{"formula": "Ir2V", "sg": "I41/amd, No. 141", "case": "(101) slab, t_film = 11.2 Å", "xc": "DFT-PBEsol", "γ_surf [J m-2]": 3.48}
{"formula": "GaIn3P2Sb2", "sg": "R3m, No. 160", "case": "neutral In vacancy (next to 4 P), periodic cell with 32 atoms", "xc": "DFT-PBEsol", "density of states within about 0.4 eV of the Fermi energy [states/eV per atom]": 0.273}
{"formula": "chalcopyrite copper indium selenide", "sg": "I-42d, No. 122", "case": "Ir-for-In substitution, 1 out of 8", "xc": "DFT-HSE06", "remark": "doubtful: it includes the strain energy of another functional's geometry", "ΔE_sub [eV]": 3.26}
{"formula": "Zn3CoTi4", "sg": "P4/mmm, No. 123", "case": "(110) slab, t_film = 6.4 Å", "xc": "DFT-HSE06", "remark": "doubtful: it includes the strain energy of another functional's geometry", "γ_surf [J m-2]": 1.41}
{"formula": "ordered RhGe0.75Si0.25", "sg": "Pm, No. 6", "case": "Al-for-Ge substitution (site 3 of 3), 1 out of 12", "xc": "HISS", "density of states within about 0.4 eV of the Fermi energy [states/eV per atom]": 0.302}
{"formula": "GaCd2AgSe4", "sg": "I-42m, No. 121", "case": "(100) slab, t_film = 12.0 Å", "xc": "HISS", "calculated bandgap energy [eV]": 2.07, "measured": "bulk GaCd2AgSe4 (Pmn21): band gap = 1.7 eV (293 K, optical absorption edge)"}
{"formula": "AgTi2", "sg": "I4/mmm, No. 139", "case": "Ir-for-Ti substitution, 1 out of 18", "xc": "BEEF-vdW", "density of states within about 0.4 eV of the Fermi energy [states/eV per atom]": 0.891}
{"formula": "NbIr", "sg": "P4/mmm", "case": "Mo substituting for Ir, 1 in 16", "xc": "DFT-HSE06", "density of states within about 0.4 eV of the Fermi energy [states/eV per atom]": 0.609}
{"formula": "NbTaAg6S8", "sg": "P-4m2, No. 115", "xc": "vdW-DF-cx", "calculated largest energy gap near the Fermi level [eV]": 1.700, "calculated energy gap between occupied and unoccupied states [eV]": 1.700}
{"formula": "cupric molybdate-III", "xc": "DFT-r2SCAN", "remark": "not the ground state", "volume per atom [A^3/atom]": 11.1, "measured": "volume = 11.13 Å³/atom (diffraction)"}
{"formula": "holmium(III) arsenate", "sg": "I41/amd, No. 141", "case": "(110) slab, t_film = 5.0 Å", "xc": "DFT-PBEsol", "largest single-site spin moment (m_max) [Bohr magnetons]": 3.836}
{"formula": "CuCo2Ta", "sg": "P4/mmm, No. 123", "case": "neutral antisite Ta on the Co sublattice, 32-site supercell, all Δμ = 0 relative to the elemental phases", "xc": "DFT-r2SCAN", "formation energy E_f [eV]": 1.81}